First-principles data

According to WC, Ga4Sb4P5As3 in Pmm2 (on the lattice of Ga4Al4P5As3) has a calculated band gap of 0.00 eV.

According to WC, KAlTe2 in P4_2/m has a calculated band gap of 2.06 eV.

At the LAK level, Mg3Y3RhAgAu in P-6 shows a calculated band gap of 0.00 eV.

At the r²SCAN level, La2Cu2O5 in Pbam (-2.4% biaxial strain in the (001) plane) shows a calculated band gap of 0.00 eV.

According to r²SCAN, CoPt4Ni3 in I4/mmm has a calculated band gap of 0.00 eV.

At the rVV10 level, C5H5NTe3 in P-1 shows a calculated band gap of 0.22 eV.

At the GW (G0W0@HSE06) level, ZrPtS4 in P2/m (-1% uniaxial strain along [001]) shows a calculated band gap of 1.77 eV.

According to r2SCAN+rVV10, Mn2Ti3AlS8 in R-3m has a calculated band gap of 0.00 eV.

According to HSE, La3Ru2Ge3 in C2/m (-2% biaxial strain in the (010) plane) has a calculated band gap of 0.00 eV.

At the HSE03 level, ScPt2Sn in Cmcm shows a calculated band gap of 0.00 eV.

According to HISS+SOC, AgInAl5 in P4/mmm has a calculated band gap of 0.00 eV.

According to PBEsol0, Sc2Y2GaN5 in R-3m (on the lattice of Sc2In2GaN5) has a calculated band gap of 1.75 eV.

At the HSE12 level, SrCaS2O8 in R-3 (+1.6% uniaxial strain along [0001]) shows a calculated band gap of 8.55 eV.

At the M11-L level, CuAlOSe in P4/nmm (at 0.5 GPa) shows a calculated band gap of 0.41 eV.

According to DD-r2SCANH, CsNaLiSb in P2_1/m has a calculated band gap of 1.74 eV.

At the HSE level, Ta2O5 in Pnma shows a calculated band gap of 4.16 eV. In experiments on Ta2O5 (phase not stated), the band gap is 4.0 eV (approximate).

At the DSH level, Sn3Ge2SiN8 in R3m (+1% uniaxial strain along [1-100]) shows a calculated band gap of 2.18 eV.

At the optB86b-vdW level, MnGaSn in I4/mmm (no spin) shows a calculated band gap of 0.00 eV.

At the HISS level, MnWCo3 in Cc (on the lattice of TaWCo3) shows a calculated band gap of 0.00 eV.

At the M06 level, NaAs3O4I2 in Amm2 shows a calculated band gap of 1.74 eV.

According to mTASK, C6H14Fe2N4O4S2 in P-1 has a calculated band gap of 2.14 eV.

According to GFN1-xTB (tight binding), Ge3Si4C3 in R3m has a calculated band gap of 0.00 eV.

According to r2SCANh, CsScTe2 in Ama2 (on the lattice of CsAlTe2) has a calculated band gap of 2.12 eV.

At the r2SCAN+D3(BJ) level, BiOF in R-3m (+4.5% shear strain between [1-100] and [0001]) shows a calculated band gap of 3.43 eV. Experiment gives BiOF (P4/nmm) an optical gap of 3.67 eV (from a Tauc plot for an indirect gap, at an unstated temperature, by diffuse reflectance, on a powder).